DFT results

| compound | symmetry | functional | HSE06 bulk modulus [GPa] | modulus of rigidity from HSE06 [GPa] | HSE06 Young's modulus [GPa] | measured |
|---|---|---|---|---|---|---|
| ZnAl2O4 spinel | Fd-3m | hybrid DFT (HSE06) | 212 | 111 | 283 | bulk modulus = 204 GPa (spinel, powder, 298 K, isothermal, third-order Birch-Murnaghan fit, high-pressure X-ray diffraction), shear modulus = 95.1 GPa (gahnite, Voigt-Reuss-Hill average, Brillouin scattering), Young's modulus = 242 GPa (spinel, ceramic, fully dense) |
| stetindite (CeSiO4) | - | hybrid DFT (HSE06) | 177 | 66 | 175 | bulk modulus = 171 GPa (zircon, powder, 300 K, high-pressure synchrotron XRD) |
| Al4C2SeS | I-4 | hybrid DFT (HSE06) | 116 | 70 | 175 | - |
| CaAl2O4 | #63 | hybrid DFT (HSE06) | 198 | 120 | 300 | - |